Calculations on HfZr$_2$TiTe$_8$ (P2/m) with PBE (remark: doubtful: it includes the strain energy of another functional's geometry) yield a formation energy from the elements of -0.79 eV atom⁻¹.

Calculations on an atomically thin sheet of Bi$_2$Sb$_4$Se$_6$Te$_3$ (C2/m) (1 layer thick) with r2SCAN (remark: doubtful: it includes the strain energy of another functional's geometry) yield a formation energy from the elements of -0.23 eV atom⁻¹.

Calculations on Ti2CN (Pmmn) with PBEsol yield a formation energy from the elements of -1.46 eV atom⁻¹.

With LDA, we obtain for Li$_2$CuAgGa$_4$S$_8$ (Amm2) (remark: doubtful: it includes the strain energy of another functional's geometry) a formation energy from the elements of -0.88 eV atom⁻¹.

With LDA, we obtain for CaCl2 (Fm-3m) a formation energy from the elements of -2.66 eV atom⁻¹. In the lab, CaCl2 (Pnnm) shows a formation enthalpy of -795.8 kJ/mol.

Calculations on B20 RuSi with PBE yield a formation energy from the elements of -0.61 eV atom⁻¹. Measurements on RuSi (phase not stated) find a formation enthalpy of -15.9 kcal/mol (298 K).

With PBE+D3(BJ), we obtain for Sn$_3$GeS$_7$Se (P3m1) a formation energy from the elements of -0.46 eV atom⁻¹.

Calculations on NbVN$_2$ (P3m1) with PBE yield a formation energy from the elements of -0.81 eV atom⁻¹.

With PBE+D3(BJ), we obtain for a sheet of W2MoS5Te (Cm) (1 layer) a formation energy from the elements of -0.70 eV atom⁻¹.

With LDA, we obtain for rock-salt ThN (Fm-3m) a formation energy from the elements of -1.91 eV atom⁻¹. In experiments on ThN (Fm-3m), the formation enthalpy is -93.5 kcal/mol (single crystal, 298 K).

Calculations on SnSi$_5$ (P3m1) with PET-OMat-S (machine-learned potential) yield a formation energy from the elements of 0.11 eV atom⁻¹.

With PBEsol, we obtain for CdZn$_3$S$_2$Se$_2$ (Cmm2) a formation energy from the elements of -0.68 eV atom⁻¹.

Calculations on alpha-GeTe (R3m) with PET-MAD-S 1.6 (machine-learned potential) yield a formation energy from the elements of -0.04 eV atom⁻¹. As measured, it has a formation enthalpy of -7.8 kcal/mol (298 K).

With LDA, we obtain for W$_2$MoS$_6$ (Cm) (remark: doubtful: it includes the strain energy of another functional's geometry) a formation energy from the elements of -1.06 eV atom⁻¹.

Calculations on an atomically thin sheet of NiSnBr$_6$ (R3) (1 layer thick) with rev-vdW-DF2 yield a formation energy from the elements of -0.73 eV atom⁻¹.

Calculations on CsCl-type MgY with r2SCAN (remark: doubtful: it includes the strain energy of another functional's geometry) yield a formation energy from the elements of -0.13 eV atom⁻¹. Measurements on it find a formation enthalpy of -25.2 kJ/mol (powder).

With r2SCAN, we obtain for Cs4NaLiCo2F12 (R3m) a formation energy from the elements of -2.77 eV atom⁻¹.

Calculations on YSc$_3$In$_2$N$_6$ (C2/m) with LDA (remark: doubtful: it includes the strain energy of another functional's geometry) yield a formation energy from the elements of -1.66 eV atom⁻¹.

Calculations on SiGeS$_4$O$_{12}$ (P$\bar{1}$) with PBE yield a formation energy from the elements of -1.38 eV atom⁻¹.

With PBE, we obtain for PtPdNi$_2$Si$_2$Ge$_2$ (Pm) (remark: doubtful: it includes the strain energy of another functional's geometry) a formation energy from the elements of -0.44 eV atom⁻¹.

With PET-OMAD-S (machine-learned potential), we obtain for A15 Nb3Ge (Pm-3n) a formation energy from the elements of -0.34 eV atom⁻¹.

With optB88-vdW, we obtain for L11 NiCu (remark: doubtful: it includes the strain energy of another functional's geometry) a formation energy from the elements of 0.03 eV atom⁻¹.

With PBEsol, we obtain for AgNiCuAl (P4mm) a formation energy from the elements of -0.19 eV atom⁻¹.

With MACE-MPA-0 (machine-learned potential), we obtain for Cr$_3$B$_4$ (Immm) a formation energy from the elements of -0.47 eV atom⁻¹. Experimentally, it has a formation enthalpy of -281.2 kJ/mol (orthorhombic, 298 K).